Simulation summary

PBE predicts that Li2TaNbO6 [C2] has a shortest distance from Ta to its first shell of neighbours of 1.967 Å and a longest distance from Ta to its first shell of neighbours of 2.061 Å.
PET-OMat-S (machine-learned potential) gives MoGeSi [I4mm] (+2.4% (001) biaxial strain) an energy relative to the unstrained cell of 20.31 meV/atom and a mean in-plane stress, positive in tension of 9.092 GPa.
PBE gives Mo2N [R-3m] a volume of 12.1 Å³/atom. As measured, Mo2N (I41/amd) has a volume of 11.76 Å³/atom (diffraction).
PBEsol predicts that wurtzite AlAs [P6_3mc] (uniaxial ε_[11-20] = -3.6%, ε⊥ = 0) has a mean distance to the nearest neighbour of 2.421 Å, a shortest distance from As to its first shell of neighbours of 2.421 Å and a longest distance from As to its first shell of neighbours of 2.447 Å.
PBE+U predicts that CaNi3Ti4O12 [Im-3] has a lattice constant a of 7.481 Å.
GW (G0W0@LDA) predicts that AlPO4 [I-4] has a calculated smallest direct gap of 9.084 eV.
r2SCAN+rVV10 predicts that W4Se5Te3 [Cm] (remark: doubtful: it includes the strain energy of another functional's geometry) has a formation energy of -0.38 eV/atom.
PBE predicts that Sr3Ni2O5 [Immm] (-2.4% (100) biaxial strain) has a volume of 13.5 Å³/atom.
r2SCAN gives ordered Si0.5Ge0.5 [P3m1] a calculated smallest direct gap of 0.646 eV.
r2SCAN predicts that CsPb4As3 [P4/mmm] has a density of 6.894 g/cm³, a mean distance to the nearest neighbour of 3.135 Å, a lattice constant a of 5.034 Å, a lattice constant c of 11.28 Å and a mean distance from the Pb site to its 9 nearest neighbours of 3.347 Å.
HSEsol gives ordered SbTe0.5Se0.5 [P3m1] (+1% (0001) biaxial strain) (remark: doubtful: the step to a band edge, which was taken from another method's bands, may not hold here) a calculated smallest direct gap of 0.255 eV.
SevenNet-l3i5 (machine-learned potential) gives Li2HfMoO4 [P-6m2] an elastic constant C44 of 13.39 GPa.
rev-vdW-DF2 predicts that super-tetragonal BiFeO3 (+1.6% (001) biaxial strain) has a magnetic moment of 0.00 μB/atom. In experiments on BiFeO3 (perovskite), the saturation moment per atom is 0.01 μB (in a saturating field, 5 K, weak ferromagnetism of canted antiferromagnet, epitaxial film, SQUID magnetometry).
PBEsol gives In2Ga2AsSb3 [Cm] a bulk modulus of 50 GPa.
PBE0@PBE predicts that ordered In0.25Ga0.75Se [P3m1] (uniaxial ε_[11-20] = +1.5%, ε⊥ = 0) has a calculated band gap of 1.76 eV.
PBE predicts that ZrTi3O8 [P-4m2] (-1.2% biaxial strain in the (110) plane) (remark: doubtful) has a hole mass (harmonic mean over directions) of 2.693 m_e.
r2SCAN gives AlBAs2 [R3m] (uniaxial [0001] strain of +3%) an energy relative to the unstrained cell of 10.85 meV/atom and a uniaxial stress, positive in tension of 6.279 GPa.
LDA predicts that epsilon-FeSi [P213] (remark: doubtful: the gap is so narrow that the bands may be crossed or inverted) has a calculated smallest direct gap of 0.148 eV. Measurements on it find a smallest direct gap of 0.07 eV (cubic FeSi (B20), single crystal, 7 K, spectroscopic ellipsometry).
PBE+D3 predicts that InBNP [P3m1] (remark: without LO-TO splitting) has a highest zone-center phonon of 918 cm-1.
r2SCAN+rVV10 predicts that Bi2FeAlO6 [Pmm2] (+1% biaxial strain in the (001) plane) (remark: not the ground state) has a magnetic moment of 0.50 μB/atom.
PBEsol predicts that MnP-type FeAs (+3% (001) biaxial strain) has a calculated band gap of 0.00 eV. When unstrained FeAs (Pnma) is measured, the band gap is 0 eV (metallic, no gap).
PBEsol gives PbGeCSi [Pm] (+1% (001) biaxial strain) a volume of 21.6 Å³/atom.
HSE06 predicts that CdHgZnSe3 [P3m1] (fixed CdHgZnS3 cell) has a calculated smallest direct gap of 1.173 eV.
HSE06 gives V2S2SeTe [P3m1] a magnetic moment of 0.35 μB/atom.